First-principles data

ZnMg<sub>2</sub>O<sub>3</sub> (P2<sub>1</sub>/m) / HSE / theoretical band gap: 3.78 eV
C<sub>10</sub>H<sub>14</sub>FeN<sub>4</sub>O<sub>12</sub> (P-1), at 4 GPa / HSE / largest spin moment on one atom: 3.597 μB
MgCd3S4 (P-4m2) / HSE / theoretical band gap: 2.56 eV
orthorhombic SrCu2SiTe4 (#23) / MACE-MPA-0 (machine-learned potential) / energy of formation: -0.44 eV/atom
Ni<sub>3</sub>N<sub>2</sub> (R-3c), on the lattice of Cr3N2 / MS-PBEl / density of states within about 0.2 eV of the Fermi level: 0.970 states/eV per atom
CoHf<sub>6</sub>Te<sub>2</sub> (P-62m) / r2SCAN+rVV10 / density of states within about 0.2 eV of the Fermi level: 0.498 states/eV per atom
Ni<sub>9</sub>Ir<sub>2</sub>Cr (P4/mmm), on the lattice of CrFe2Ni9 / DFT-LDA / net moment: 0.18 μB/atom
Ni2GeO4 (Fd-3m) / SCAN / net moment: 0.57 μB/atom
As2Se3 (C2/m), -2% uniaxial strain along [010] / HSE06+D3 / lattice constant a: 13.83 Å / lattice constant b: 3.631 Å / lattice constant c: 9.598 Å / density: 5.343 g/cm³ / mean distance to the nearest neighbour: 2.450 Å / shortest distance from Se to its first shell of neighbours: 2.403 Å; vs experimental value: As2Se3 (C2/m): a = 13.37, b = 3.73, c = 9.31 Å (powder, diffraction, on the paper's own axes); unstrained As2Se3 (amorphous): density = 4.62 g/cm³ (bulk glass)
Ni<sub>2</sub>PdIrMn<sub>4</sub> (Cmmm), at 10 GPa / GGA-PBEsol / lattice constant a: 5.067 Å / lattice constant b: 9.925 Å / lattice constant c: 3.547 Å / density: 11.84 g/cm³ / mean distance to the nearest neighbour: 2.380 Å / mean distance from the Ir site to its 12 nearest neighbours: 2.522 Å
TaZrW2C4 (P2/m) / r²SCAN / mean distance from the Ta site to its 6 nearest neighbours: 2.237 Å
SbSe<sub>2</sub> (C2/m), +1% biaxial strain in the (001) plane / rVV10 / hole mass (harmonic mean over directions): 0.196 m_e / energy relative to the unstrained cell: 1.432 meV/atom / mean in-plane stress, positive in tension: 0.827 GPa